First-principles data

- Hf<sub>9</sub>Pd<sub>11</sub> intermetallic [I4/m], under 4 GPa pressure: r²SCAN atomic volume 17.4 Å³ per atom
- TiNi<sub>4</sub> intermetallic [R-3m]: PET-OMat-S (machine-learned potential) modulus of rigidity (Hill average) 50.83 GPa, E<sub>Hill</sub> 138.4 GPa, elastic stiffness constant C<sub>11</sub> 250.2 GPa, elastic stiffness constant C<sub>12</sub> 124.4 GPa, elastic stiffness constant C<sub>13</sub> 105.8 GPa, elastic stiffness constant C<sub>33</sub> 335.6 GPa
- CuAuNiSn<sub>2</sub> intermetallic [P3m1]: HSE minimum optical phonon frequency ω<sub>min</sub> at the Γ point (imaginary modes negative) 59.64 cm^-1
- Hf<sub>6</sub>VSb<sub>2</sub> (hafnium vanadium antimonide) [P-62m], under 1.5 GPa pressure: LAK DOS near E<sub>F</sub> (about ±0.2 eV) 0.695 states/eV per atom
- BaCuSeF [P4/nmm]: r2SCAN+D3(BJ) calculated VBM–CBM gap 1.73 eV [expt.: band gap 3.0 eV (P4/nmm, 298 K, bulk, undoped)]
- Cu2Ge3Se5 [R-3m]: r²SCAN enthalpy of formation -0.14 eV atom⁻¹
- A15 Ti<sub>3</sub>Sb, -2.4% (001) biaxial strain: DFT-LDA DOS near E<sub>F</sub> (about ±0.2 eV) 1.700 states/eV per atom
- actinium oxide [P-3m1], -2% (0001) biaxial strain: OFR2 atomic volume 17.6 Å³ per atom [expt.: unstrained Ac2O3 (P-3m1): volume 18.16 Å³/atom (diffraction)]
- Zr<sub>3</sub>As<sub>4</sub> (zirconium arsenide) [I-43d], -0.8% axial strain in the [001] direction: SevenNet-0 (machine-learned potential) E<sub>strain</sub> 0.410 meV/atom, longitudinal stress in uniaxial tension (+) or compression (−) -0.903 GPa
- Sr<sub>2</sub>LuFeO<sub>6</sub> (strontium lutetium iron oxide) [Fm-3m], -1% (001) biaxial strain: GGA-PBEsol (remark: not the ground state) atomic volume 12.4 Å³ per atom
- MgCd<sub>5</sub>ZnTe<sub>7</sub> (magnesium cadmium zinc telluride) [R3m], +2% axial strain in the [11-20] direction: GGA-PBEsol directionally averaged hole effective mass (harmonic mean) 0.204 m₀, E<sub>strain</sub> 1.546 meV/atom, longitudinal stress in uniaxial tension (+) or compression (−) 0.787 GPa
- Pb<sub>3</sub>CdSnTe<sub>5</sub> (lead cadmium tin telluride) [R3m], ordered R3m structure with 7% unlike-atom pairs: GGA-PBEsol atomic volume 31.6 Å³ per atom
- SrVSbO6 [P-1], P-1 order with 33% unlike pairs: GGA-PBEsol atomic volume 13.9 Å³ per atom
- Sn<sub>2</sub>PtS<sub>6</sub> (tin platinum sulfide), nanosheet: rSCAN (remark: doubtful: it includes the strain energy of another functional's geometry) enthalpy of formation -0.50 eV atom⁻¹
- Mn2Hg2STe3 [R3m]: GGA-PBEsol (remark: not the ground state) net spin moment 1.22 Bohr magnetons per atom
- SO2 [Aea2], +2% uniaxial strain along [010]: r2SCAN+D3(BJ) calculated VBM–CBM gap 2.90 eV